Simulation summary

We ran evGW0@r2SCAN on BaGaInO₄ (space group Imma, orthorhombic) and found that its computed minimum vertical band gap is 3.404 eV.
When rubidium bromide (space group R3m, rhombohedral) (constrained to the RbCl lattice) is calculated with hybrid DFT (HSE06), the computed minimum vertical band gap is 5.583 eV and the hole effective mass (harmonic mean over directions) is 1.265 m_0. In experiments on unstrained RbBr (rocksalt, Fm-3m), the band gap is 7.4 eV.
When MeCN (space group P2₁/c, monoclinic) (at 1.5 GPa) is calculated with DD-r2SCANH, the computed minimum vertical band gap is 10.45 eV.
When Cd₄MgTe₇Zn₂ (space group Imm2, orthorhombic) (under uniaxial strain of +2% in the [100] direction, other dimensions fixed) is calculated with hybrid DFT (HSE06), the computed minimum vertical band gap is 1.701 eV.
We ran vdW-DF2 on Au₃PS₂Te₂ (space group Pc, monoclinic) and found that its computed minimum vertical band gap is 0.601 eV.
When C2H6N10S2 (space group P-1) (-0.5% biaxial strain in the (001) plane) is calculated with r2SCAN+D3(BJ), the computed minimum vertical band gap is 2.562 eV.
We ran hybrid DFT (HSE06) on BaLaNO (space group R3m, rhombohedral) (-1.6% biaxial strain parallel to (0001)) and found that its computed minimum vertical band gap is 1.819 eV and its hole effective mass (harmonic mean over directions) is 1.010 m_0.
We ran evGW@r2SCAN on silicon dioxide (space group P6₂22, hexagonal) (-2.4% strain applied along the [0001] axis) and found that its computed minimum vertical band gap is 10.09 eV. In experiments on unstrained SiO2 (P42/mnm), the optical gap is 8.75 eV (single crystal, 290 K, optical absorption threshold).
When ordered In₀.₅Ga₀.₂₅Al₀.₂₅N (space group Imm2, orthorhombic) (under biaxial strain of +2% in the (001) plane, other dimensions fixed) is calculated with DFT (LDA), the computed minimum vertical band gap is 0.510 eV.
When urea (CH4N2O) (space group P-421m) (at 2 GPa) is calculated with r2SCAN+D3(BJ), the computed minimum vertical band gap is 5.743 eV. In the lab, CH4N2O (P-421m) at ambient pressure shows an optical gap of 6.18 eV (optical data).
When As₂CsSe₇V (space group C2, monoclinic) (constrained to the CsVAs₂S₇ lattice) is calculated with DFT (r2SCAN) (remark: doubtful: the gap is so narrow that the bands may be crossed or inverted), the computed minimum vertical band gap is 0.114 eV.
We ran HISS on GeIrMnTi (space group F-43m, cubic) and found that its computed minimum vertical band gap is 2.713 eV, its hole effective mass (harmonic mean over directions) is 0.333 m_0, its polycrystalline shear modulus in the Voigt-Reuss-Hill approximation is 152.0 GPa, its Hill-averaged Young's modulus is 379.9 GPa, its elastic stiffness coefficient c11 is 431.7 GPa and its elastic stiffness coefficient c12 is 163.1 GPa.
When AgAlSe₄Ti (space group I-4, tetragonal) is calculated with DFT (r2SCAN), the computed minimum vertical band gap is 1.595 eV.
When ordered W₀.₅Mo₀.₅S₀.₂₅Te₁.₇₅ (space group P3m1, trigonal) is calculated with hybrid DFT (HSE06), the computed minimum vertical band gap is 0.663 eV.
We ran vdW-DF-C09 on C₃H₃BrO₂ (space group Cmc2₁, orthorhombic) (at 3 GPa) and found that its computed minimum vertical band gap is 2.810 eV.
We ran DFT (r2SCAN) on MgO₆Zn₅ (space group C222, orthorhombic) (-1.6% biaxial strain parallel to (010)) and found that its computed minimum vertical band gap is 1.546 eV.